Simulation summary

At the MACE-MPA-0 (machine-learned potential) level, the (110) surface of CsCl-type LiHg (Pm-3m) (4.6 Å film) shows a γ_surf of 0.5 J/m^2.

According to r²SCAN+D3(BJ), the Li2Na2TeSe(11-20) surface (R3m, #160) (film thickness 9.4 Å) (remark: doubtful: it includes the strain energy of another functional's geometry) has a γ_surf of 0.4 J/m^2.

According to HSE06@PBE, a neutral tellurium antisite on the sulfur site in Ga4Te3S (P3m1, #156) (-2% biaxial strain in the (0001) plane, 32-atom supercell) has a computed largest spacing between adjacent energy levels near the Fermi level of 0.766 eV and a computed occupied-unoccupied gap of 0.766 eV.

At the PBEsol level, a neutral zinc interstitial in Zn2CdMg2O5 (R3m, #160) (30-atom cell, μ_i = μ_i(pure element)) shows an E_f of 1.6 eV.

According to PW91, Cu2ZnGeSe4 (copper zinc germanium selenide) (I-4, #82) has a computed occupied-unoccupied gap of 0.034 eV.

According to PBEsol, a neutral cadmium vacancy defect in ZnCdMgO3 (P3m1, #156) (cell size N_atoms = 24) has a mean radial displacement of the defect's first coordination shell (positive outward) of 0.094 Å and a largest host-atom relaxation distance of 0.105 Å.

At the PET-OMat-S (machine-learned potential) level, Y5Ru2 (C2/c) shows a volume of 26 A^3/atom.

According to PBE, the (10-10) surface of PtFe (R-3m) (6.3 Å film) has a mean distance to the closest neighbouring atom of 2.563 Å, a film thickness (nucleus to nucleus) of 5.417 Å and a minimum interatomic distance of 2.474 Å.

According to r²SCAN+D3(BJ), a two-dimensional structure of HfSSe (Cm, #8) (1-layer-thick film) has an ionization energy of 6.1 eV.

At the PBEsol level, a (1 1 0)-oriented surface of tetrataenite (FeNi) (film thickness 5.2 Å) shows a net magnetization of 1.7 Bohr magnetons per atom.

Measurements on bulk YTaO4 (C2/c) find an optical gap of 5.0 eV (single crystal, absorption edge from Tauc plots of polarized transmittance). At the HSE06@PBE level, the (100) surface of YTaO4 (I-4m2) (6.0 Å film) shows a computed min. direct gap of 3.735 eV.

According to rev-vdW-DF2, a two-dimensional structure of Bi2MnS4 (R-3m, #166) (1-layer-thick film) has a mean distance to the closest neighbouring atom of 2.672 Å, a vertical height h between the lowest and highest atoms of 9.629 Å and an a of 3.909 Å.